Calculations on Co2Ru3 [I4/mmm] (+1.2% axial strain in the [001] direction) with DFT (PBEsol) yield an a-axis lattice constant of 2.605 angstrom, a c-axis length of 18.01 angstrom, a mass density of 11.44 g cm⁻³, an average nearest-neighbor distance of 2.521 angstrom, a min. Co–1NN distance of 2.446 angstrom and a longest Co bond length in the first coordination shell of 2.605 angstrom. With DFT (PBEsol), we obtain for CoYSm [Immm] (-0.5% biaxial strain parallel to (100)) (remark: doubtful) an a-axis lattice constant of 3.688 angstrom, a cell length b of 6.790 angstrom, a c-axis length of 11.62 angstrom, a mass density of 6.808 g cm⁻³, an average nearest-neighbor distance of 2.602 angstrom and a min. Y–1NN distance of 2.754 angstrom. With DFT (r2SCAN), we obtain for GeTiO3 [Amm2] an a-axis lattice constant of 3.769 angstrom, a cell length b of 5.537 angstrom, a c-axis length of 5.831 angstrom, a mass density of 4.598 g cm⁻³ and an average nearest-neighbor distance of 1.846 angstrom. Calculations on 15R-SiC with DFT (r2SCAN) yield an a-axis lattice constant of 3.077 angstrom, a c-axis length of 37.77 angstrom, a mass density of 3.225 g cm⁻³, an average nearest-neighbor distance of 1.884 angstrom, a min. Si–1NN distance of 1.883 angstrom and a longest Si bond length in the first coordination shell of 1.894 angstrom. Experimentally, it has a = 3.073, c = 37.7 Å (15R, hexagonal axes) and a density of 3.21 g/cm³ (15R). With DFT (r2SCAN), we obtain for Ti3Sr2BaO9 [P-3m1] an a-axis lattice constant of 5.577 angstrom, a c-axis length of 6.824 angstrom, a mass density of 5.421 g cm⁻³, an average nearest-neighbor distance of 2.129 angstrom, a min. Ba–1NN distance of 2.789 angstrom and a longest Ba bond length in the first coordination shell of 2.814 angstrom. With DFT (r2SCAN), we obtain for WIr2Co [Amm2] an a-axis lattice constant of 4.313 angstrom, a cell length b of 5.432 angstrom, a c-axis length of 9.361 angstrom, a mass density of 19.00 g cm⁻³, an average nearest-neighbor distance of 2.636 angstrom and a shortest W nearest-neighbor distance of 2.631 angstrom. Calculations on C6H18Cl4P2Si [P21/c] (at 0.5 GPa) with HSE06+D3 yield an a-axis lattice constant of 6.451 angstrom, a cell length b of 8.084 angstrom, a c-axis length of 12.97 angstrom, a mass density of 1.616 g cm⁻³, an average nearest-neighbor distance of 1.316 angstrom and a min. H–1NN distance of 1.087 angstrom. Calculations on Li3PO4 [Pnma] with DFT (r2SCAN) yield an a-axis lattice constant of 10.44 angstrom, a cell length b of 6.092 angstrom, a c-axis length of 4.906 angstrom, a mass density of 2.464 g cm⁻³, an average nearest-neighbor distance of 1.684 angstrom and a min. O–1NN distance of 1.541 angstrom. Measurements on it find a = 10.53, b = 6.12, c = 4.93 Å (diffraction, on the paper's own axes) and a density of 2.45 g/cm³ (orthorhombic (S1_2)).